Computed values

- Hf$_{9}$Ti$_{2}$Sn$_{5}$O$_{32}$ (P2, monoclinic): HSE06 calculated bandgap 5.00 eV
- YBi$_{7}$Ti$_{6}$O$_{24}$ (P1, triclinic): HSE06 calculated bandgap 3.65 eV
- BaGaSiH (R3m): HSE06+D3 calculated bandgap 1.09 eV
- ZnGa$_{2}$GeN$_{4}$ (I-4, tetragonal): r2SCAN calculated bandgap 1.91 eV [lab value: ZnGa2GeN4 (alloy, P63mc): band gap = 3.02 eV]
- LaRh$_{3}$Ga$_{2}$ (P6/mmm, hexagonal): r2SCAN calculated bandgap 0.00 eV
- Hg3Te2S (Imm2): HSE06 (remark: without spin-orbit coupling) calculated bandgap 0.00 eV
- NaMo$_{2}$O$_{4}$ (P-1, triclinic): HSE06 calculated bandgap 0.84 eV
- LuBiTeO6 (P212121): HSE06 calculated bandgap 4.45 eV
- Tl$_{4}$Al$_{3}$Ge$_{3}$O$_{12}$F (P-43n, cubic): r2SCAN calculated bandgap 4.13 eV
- Mg$_{6}$Cd$_{2}$SeS$_{7}$ (P-4m2, tetragonal): HSE06 calculated bandgap 2.82 eV
- Mg$_{3}$Be$_{2}$P$_{2}$S$_{2}$ (P-3m1, trigonal): HSE06+D3 calculated bandgap 2.00 eV
- Al6Sb4Te3 (Imm2): r2SCAN+rVV10 calculated bandgap 1.17 eV
- AgInMo$_{2}$O$_{8}$ (P2/c, monoclinic): HSE06 calculated bandgap 3.33 eV [lab value: AgInMo2O8 (phase not stated): optical gap = 2.25 eV (powder, nanostructure, hydrothermal nanosheets, UV-vis diffuse reflectance)]
- Li7Sr3Mg3O3F13 (P4/nmm): r2SCAN calculated bandgap 4.02 eV
- BiCd$_{2}$BF$_{4}$ (I-4, tetragonal): DD-RSH-CAM with spin-orbit coupling calculated bandgap 2.03 eV
- NaBiCl$_{4}$ (P2/c, monoclinic): r2SCAN+rVV10 calculated bandgap 3.73 eV
- wurtzite MnO: HSE06 calculated bandgap 1.96 eV [lab value: MnO (Fm-3m): band gap = 3.9 eV]
- CuMn$_{2}$P$_{2}$N$_{5}$ (Cmc2$_{1}$, orthorhombic): HSE06 calculated bandgap 3.30 eV
- Hf$_{2}$O (P4$_{2}$/mnm, tetragonal): r2SCAN calculated bandgap 0.00 eV
- GaAl3P4 (P-43m): HSE06 calculated bandgap 2.31 eV
- LaAsS3 (Pna21): r2SCANh calculated bandgap 1.89 eV
- PbSb (P6$_{3}$/mmc, hexagonal): LDA calculated bandgap 0.00 eV [lab value: PbSb (phase not stated): band gap = 0 eV (a metal, no gap)]
- Li2CaO2 (P-3m1): an optimally tuned hybrid calculated bandgap 7.80 eV
- Hg$_{9}$Al$_{2}$Ge$_{4}$F$_{24}$ (P-3, trigonal): r2SCAN+rVV10 calculated bandgap 0.00 eV